DFT results

Crystal	Symmetry	Method	Volume [Å³ per atom]	observed
CsRbSe3	Cmc21	r2SCAN+rVV10	35.0	-
tetragonal Sc2MgAl9	P4/mmm, no. 123	DFT (r2SCAN)	17.1	-
trigonal manganese trifluoride	P321, no. 150	r2SCAN+U	11.8	MnF3 (C2/c): volume = 12.55 Å³/atom (diffraction)
tetragonal Sc2HfAuN	P4/mmm, no. 123	DFT (r2SCAN)	16.7	-